PET-MAD-S 1.6 (machine-learned potential) run on Pt3Ag2 (space group P-3m1) finished: volume per atom = 16.0 Å³/atom
r2SCAN meta-GGA run on Ca2Mg3Au2Ga (space group Cm) finished: volume per atom = 22.7 Å³/atom
PET-OMAD-S (machine-learned potential) run on ordered CsK0.5Rb0.5Se3 (space group Cm) finished: volume per atom = 33.3 Å³/atom
GGA-PBEsol run on cubic HfB finished: volume per atom = 13.7 Å³/atom
r2SCAN+D3(BJ)-ATM run on SnPt2O6 (space group C2/m) finished: volume per atom = 12.2 Å³/atom
MEAM (force field) run on CrCo5 (space group Amm2) finished: volume per atom = 11.1 Å³/atom
r2SCAN meta-GGA run on Sc4CTeS (space group Imma) finished: volume per atom = 22.4 Å³/atom
GGA-PBEsol run on Cu4Al3GaO8 (space group C2/m) finished: volume per atom = 10.2 Å³/atom
r2SCAN meta-GGA run on RbMoCl6 (space group R-3m) finished: volume per atom = 28.2 Å³/atom
r2SCAN meta-GGA run on Pd2Bi (space group Cmc21) finished: volume per atom = 19.0 Å³/atom
GGA-PBEsol run on EuAgCuGe2 (space group F222) finished: volume per atom = 18.6 Å³/atom
PET-OMAD-S (machine-learned potential) run on CuCNSe (space group Cmc21) finished: volume per atom = 19.1 Å³/atom
r2SCAN meta-GGA run on ordered SrPdSi1.5Ge1.5 (space group C2) finished: volume per atom = 19.6 Å³/atom
r2SCAN meta-GGA run on Sr2CoTcO6 (space group I4/m) (remark: not the ground state) finished: volume per atom = 12.0 Å³/atom
DFT-LDA run on TlSe-type In0.5Ga0.5Se finished: volume per atom = 24.1 Å³/atom
HISS+SOC run on ordered ZrTe0.5Se0.5 (space group Amm2) finished: volume per atom = 21.6 Å³/atom
PET-OMat-S (machine-learned potential) run on Ru2AgCuNi2 (space group Pm) finished: volume per atom = 13.3 Å³/atom
GGA-PBEsol run on Cr8BC3 (space group P422) finished: volume per atom = 8.8 Å³/atom
HSE06 hybrid DFT run on ordered Hf0.5Zr0.5CoNiIn (space group P-4m2) finished: volume per atom = 15.7 Å³/atom
GGA-PBEsol run on La3TiBi5 (space group P63/mcm) finished: volume per atom = 28.7 Å³/atom; vs lab value: volume 29.26 Å³/atom (293 K, diffraction)
PET-OMAD-S+D3(BJ) (machine-learned potential) run on In2AlGa3Se6 (space group Cm) finished: volume per atom = 24.2 Å³/atom
r2SCAN meta-GGA run on Ba2SrAu3In9 (space group Fmm2) finished: volume per atom = 27.4 Å³/atom
GGA-PBEsol run on Sc3Au2Al3Zn (space group Cm) finished: volume per atom = 17.7 Å³/atom
SCAN+rVV10 run on HfTa2SiGe (space group Pmc21) finished: volume per atom = 16.3 Å³/atom